Calculated properties

2H beta-GaSe, nanosheet, 4 layers by PBE+rVV10L => E_vac − E_VBM 5.2 eV; vs observed: GaSe (P-6m2): ionisation energy = 5.4 eV (ultraviolet photoemission in ultrahigh vacuum)
SnSb2Te4 (space group R-3m, rhombohedral), nanosheet, 1 layer by hybrid DFT (HSE06) => E_vac − E_VBM 5.1 eV
Ga2AlP3(11-20) (space group P3m1, trigonal), 3.9 Å film by DFT (PBEsol) => E_vac − E_VBM 5.7 eV
Sb4S3Te3 (space group Cm, monoclinic), nanosheet, 1 layer by PBE+D3(BJ) (remark: doubtful) => E_vac − E_VBM 5.8 eV
CdMgTe2(11-20) (space group P3m1, trigonal), 9.3 Å film by DFT (PBE) => E_vac − E_VBM 5.6 eV
Li2ClF (space group P4/mmm), (110) surface, 11.8 Å film by AM05 => E_vac − E_VBM 7.2 eV
Bi2Br5Cl, sheet by DFT (PBEsol) (remark: doubtful) => E_vac − E_VBM 7.3 eV
ZnSnO3(100) (space group C2/m, monoclinic), 19.0 Å film by DFT (PBE) => E_vac − E_VBM 6.1 eV
Ge (space group Ia-3), (110) surface, 4.9 Å film, hydrogen-capped by DFT (r2SCAN) => E_vac − E_VBM 5.0 eV
AlGa5Se6, neutral Se_Ga defect (site 3 of 3) in a sheet, 36-atom cell by HSE06@PBE (remark: doubtful) => E_vac − E_VBM 5.7 eV
BaAg2S2(11-20) (space group P-3m1, trigonal), 8.8 Å film by PBE+D3 => E_vac − E_VBM 3.9 eV
In3NPAs(11-20) (space group P3m1, trigonal), 8.0 Å film by DFT (PBE) => E_vac − E_VBM 4.9 eV
TlGeF3 (space group P2_1/m, monoclinic), nanosheet, 2 layers by DFT-LDA => E_vac − E_VBM 6.1 eV
Si3GeC2O4 (space group C2), sheet, 1 layer by DFT-LDA (remark: doubtful) => E_vac − E_VBM 6.9 eV
GaAl2P3(11-20) (space group P3m1, trigonal), 3.9 Å film by DFT (PBEsol) => E_vac − E_VBM 5.9 eV
rock-salt PbTe (space group Fm-3m), (110) surface, 9.3 Å film by WC => E_vac − E_VBM 4.8 eV; vs observed: PbTe (Fm-3m): ionisation energy = 5 eV (photoemission threshold)
Al2PAs(11-20) (space group R3m, rhombohedral), 3.9 Å film by DFT (r2SCAN) => E_vac − E_VBM 6.1 eV
Zn3S2Se(11-20) (space group R3m, rhombohedral), 3.9 Å film by DFT (PBEsol) => E_vac − E_VBM 6.1 eV
BaAg2SnSe4(010) (space group I222, orthorhombic), 11.6 Å film by DFT (PBEsol) => E_vac − E_VBM 5.4 eV
ScTaO4 (space group Cmmm), (100) surface, 13.3 Å film by DFT (r2SCAN) => E_vac − E_VBM 7.0 eV
CuPt-ordered GaAlAs2 (space group R3m), (11-20) surface, 12.1 Å film by PBE+D3 => E_vac − E_VBM 5.1 eV
ZrSiC2 (space group R3m), (11-20) surface, 9.9 Å film by PBE0@PBE => E_vac − E_VBM 4.3 eV
NaSbSSe (space group R3m), (11-20) surface, 10.2 Å film by DFT (r2SCAN) => E_vac − E_VBM 4.8 eV
wurtzite ZnO (space group P63mc), (10-10) surface, 11.2 Å film by PBE+D3(BJ) => E_vac − E_VBM 5.8 eV; vs observed: ionisation energy = 7.82 eV ((10-10) face)
Ba2SnO4, (001)-oriented slab, about 13 Å thick, with Pb for the outermost Ba by DFT (PBEsol) => E_vac − E_VBM 4.8 eV
GaInO3 (space group R-3), (0001) surface, 18.8 Å film by DFT (PBEsol) => E_vac − E_VBM 6.2 eV
PbBr2, nanosheet by DFT (PBEsol) => E_vac − E_VBM 6.9 eV
2H-WTe2 (space group P6_3/mmc, hexagonal), nanosheet, 2 layers by rev-vdW-DF2 => E_vac − E_VBM 4.8 eV
SnO2(0001) (space group P3_121, trigonal), 6.4 Å film by DFT (r2SCAN) => E_vac − E_VBM 8.1 eV; vs observed: SnO2 (P42/mnm): ionisation energy = 7.9 eV
Cs2PtBr6, (110)-oriented slab, about 8 Å thick (on the ordered crystal's own axes), with F for the outermost Br by DFT (PBE) => E_vac − E_VBM 5.9 eV
Al2AsSb(11-20) (space group R3m, rhombohedral), 8.5 Å film by DFT (PBEsol) => E_vac − E_VBM 5.0 eV
alpha-SnO, nanosheet, 2 layers by DFT-LDA => E_vac − E_VBM 4.6 eV; vs observed: SnO (P4/nmm): ionisation energy = 4.65 eV (film, p-type, measured in air, photoelectron spectroscopy in air)